DFT results

According to r²SCANh, Ag16 Al8 Ga7 S32 Tl1 in I-4 has a volume of 21.6 Å³ per atom.
According to DFT-r2SCAN, B1 Zr18 in R-3m has a volume of 22.8 Å³ per atom.
At the DFT-r2SCAN level, ZrWAl6 in P4/mmm shows a volume of 16.0 Å³ per atom.
According to DFT-r2SCAN, Cd2 In1 Li1 S4 in Cm has a volume of 24.2 Å³ per atom.
According to DFT-r2SCAN, Pt4 Zr3 in R-3 has a volume of 18.2 Å³ per atom.
At the r²SCAN+rVV10 level, Cd8Zn23MnTe32 in P-42m shows a volume of 29.8 Å³ per atom.
According to DFT-PBEsol, C2 Nb1 Ti1 in R-3m has a volume of 10.5 Å³ per atom.
According to r²SCAN+rVV10, Sn4(CO3)Br6·H2O in P2_1/m has a volume of 21.1 Å³ per atom.
At the r²SCANh level, wurtzite-derived Zn3MoN4 shows a volume of 12.1 Å³ per atom. Measurements on it find a volume of 12.33 Å³/atom (295 K, diffraction).
At the r²SCANh level, Ru2 Sn1 in Pnma shows a volume of 15.5 Å³ per atom.
At the r²SCAN+rVV10 level, Ca3 Hg1 in Pnma shows a volume of 34.5 Å³ per atom.
According to DFT-r2SCAN, Ag1 Ca3 Cu1 in P2_1/m has a volume of 27.9 Å³ per atom.
At the DFT-HSE06 level, SrTeO3 in P21/c shows a volume of 17.4 Å³ per atom. Experiment gives SrTeO3 (C2) a volume of 17.89 Å³/atom (295 K, diffraction).
According to DFT-r2SCAN, Ni3 P3 Zr2 in Pnma has a volume of 13.9 Å³ per atom.
At the DFT-r2SCAN level, Ni3 Np2 Si5 in Ibam shows a volume of 15.2 Å³ per atom.
At the DFT-PBEsol level, Au2 La1 in Imma shows a volume of 23.0 Å³ per atom.
At the DFT-r2SCAN level, K2 O7 U2 in P2_1/c shows a volume of 16.8 Å³ per atom. As measured, K2 O7 U2 (P21) has a volume of 15.93 Å³/atom (diffraction).
According to DFT-r2SCAN, Hf2 Os1 Tc1 in Fm-3m has a volume of 17.1 Å³ per atom.
According to r²SCAN+rVV10, In17 Se27 Zr1 in P1 has a volume of 26.0 Å³ per atom.
At the r²SCAN+U level, Fe1 Li4 O12 Sb1 W2 in P1 shows a volume of 10.1 Å³ per atom.
According to r²SCAN+rVV10, Hg1 O6 V2 in Pbcn has a volume of 11.2 Å³ per atom. In experiments on Hg1 O6 V2 (Pbca), the volume is 11.81 Å³/atom (diffraction).
At the DFT-r2SCAN level, Lu2Ir3Si in R-3m shows a volume of 16.8 Å³ per atom.
At the DFT-r2SCAN level, CaFe2O4-type MgAl2O4 shows a volume of 8.5 Å³ per atom. Measurements on MgAl2O4 (Fd-3m) find a volume of 9.45 Å³/atom (diffraction).
At the DFT-HSE06 level, Cu2 Te2 Y7 in Imm2 shows a volume of 27.4 Å³ per atom.
According to DFT-r2SCAN, Dy3 S2 in R-3m has a volume of 23.8 Å³ per atom.
At the DFT-r2SCAN level, Cd1 Mn2 O4 in I4_1/amd shows a volume of 11.9 Å³ per atom.
According to vdW-DF3-opt2, hexagonal GaS has a volume of 21.8 Å³ per atom. In the lab, it shows a volume of 21.57 Å³/atom (diffraction).
According to DFT-r2SCAN, Ba2 O6 Os1 Sr1 in P-1 has a volume of 15.6 Å³ per atom.
At the DFT-r2SCAN level, Y3Ga3Si in Imm2 shows a volume of 22.1 Å³ per atom.
According to DFT-r2SCAN, tetragonal Mn2Sb in P4/nmm has a volume of 18.8 Å³ per atom. In experiments on Mn2Sb (P4/nmm), the volume is 18.17 Å³/atom (diffraction).
At the r²SCAN+rVV10 level, Cs1 In9 Pd2 in P6/mmm shows a volume of 25.8 Å³ per atom.
At the DFT-r2SCAN level, Sr7CaCr8O32 in P1 shows a volume of 14.1 Å³ per atom.